Mg2Si [Pnma], at 12 GPa by r²SCAN → average volume per atom 17 Å³ per atom [measured: Mg2Si (Fm-3m) at ambient pressure: volume = 21.34 Å³/atom (diffraction)]